crystal	space group	case	theory	result	measured
CsLu2CuTeSe3	Cmcm	-	r²SCAN+rVV10	V/N 27 Å3/atom	-
Zn3BeTe4	R3m	-	r²SCAN+rVV10	V/N 27 Å3/atom	-
Sc2VO4(PO4)	I-4m2	(310) surface	r2SCAN meta-GGA	E_surf 0.8 J/m²	-
Ra4Nb6O13	P4	-	r2SCAN meta-GGA	ρ_calc 7.37 g cm⁻³; formation energy with respect to competing phases 151 meV/atom; atomisation energy per atom 6.21 eV/atom	-
ordered Ba0.25Sr0.75Te0.5Se0.5	R-3m	Rb incorporated on the Sr sublattice	r²SCAN, against HSE06's band edges	acceptor charge transition level referenced to the VBM 0.30 eV; depth ΔE of the deepest defect level from the closer of E_c and E_v 0.30 eV; defect luminescence band maximum 1.91 eV; defect capture barrier E_b (classical) 2.84 eV	-
MnFe3Pd4	P4mm	-	r2SCAN meta-GGA	ρ_calc 9.62 g cm⁻³; formation energy with respect to competing phases 85 meV/atom; atomisation energy per atom 4.35 eV/atom; density of states at the Fermi level 0.27 per eV per atom	-
ordered Mg0.5Zn0.5O	Cmmm	-	DD-r²SCANH with spin-orbit coupling	difference between the lowest direct and fundamental band gaps (E_dir − E_g) in DD-r2SCANH 0.00 eV	-
Rb5Ce2GdS8	C2/m	-	r²SCAN+rVV10	V/N 29 Å3/atom	-
ordered Ga0.2Al0.8As0.5P0.5	P1	-	HSE06 hybrid DFT	net magnetic moment μ 0.0 μB per atom	-
Ca2Hg5In	Pmmn	-	r2SCAN meta-GGA	net magnetic moment μ 0.0 μB per atom	-
CoV(BO3)2	R-3	element: O, face: (1 0 4)	r2SCAN meta-GGA	O vacancy formation energy E_vac at the surface 1.61 eV	-
Bi3Ga2IrO9	P-3	-	HSE06+D3	V/N 14 Å3/atom	-
SiOS3	P1	-	r²SCAN+rVV10	ρ_calc 1.95 g cm⁻³; formation energy with respect to competing phases 68 meV/atom; atomisation energy per atom 4.45 eV/atom	-
KBa12Sr3Ir8Ta8O48	F-43m	(111) surface	DFT (PBEsol)	E_surf 1.5 J/m²	-
ordered Ba0.5Ca0.5WO4	C2/m	-	HSE06 hybrid DFT	calculated E_g (direct) 6.51 eV; ρ_calc 4.82 g cm⁻³; formation energy with respect to competing phases 39 meV/atom	-
Zr5W3Re4Si6 (110)	Amm2	-	r2SCAN meta-GGA	E_surf 2.8 J/m²	-
Ti5V2B6C3	Cmmm	-	r2SCAN meta-GGA	G 214 GPa; E-modulus 505 GPa	-
Sr4MgSiTe2Se	P6_3/mmc	-	r2SCAN meta-GGA	bulk modulus K 39 GPa	-
BaMgHfSe4 (001)	Pnma	-	r2SCAN meta-GGA	E_surf 0.5 J/m²	-
TiV4O12	P2_13	-	r²SCAN+U	V/N 16 Å3/atom	-
P-Cu2WS4	-	-	HSE06 hybrid DFT	calculated energy band gap 2.3 eV	Cu2WS4 (I-42m): band gap = 2.1 eV (powder, diffuse reflectance)
Ac2MgHfTe6	P21/c	-	r²SCAN+rVV10	V/N 32 Å3/atom	-
Hf3TiN	C2/m	-	r2SCAN meta-GGA	V/N 18 Å3/atom	-
GeB3O6	Pa-3	-	r2SCAN meta-GGA	G 10 GPa; E-modulus 22 GPa	-
Cs2Sr2S3	R-3m	-	optB86b-vdW	net magnetic moment μ 0.0 μB per atom	-
Cs5AgP2	P6_3/mmc	-	r2SCAN meta-GGA	net magnetic moment μ 0.0 μB per atom	-
NaInGeSe4	I-4	-	r²SCAN+rVV10	V/N 28 Å3/atom	-
Sr10As2Se7	C2/m	-	r2SCAN meta-GGA	E_form -2.1 eV/atom	-
NaY11Zr3TcO24	P1	-	r2SCAN meta-GGA	V/N 15 Å3/atom	-
CdAs2	I4_122	-	HSE06 hybrid DFT	calculated energy band gap 0.9 eV	band gap = 1.0 eV (approximate value, crystalline)
Sc2Hf2ZrN5 (110)	I4/mmm	-	r2SCAN meta-GGA	E_surf 1.6 J/m²	-
AcWN3 (11-20)	R3m	-	r2SCAN meta-GGA	IP 5.0 eV	-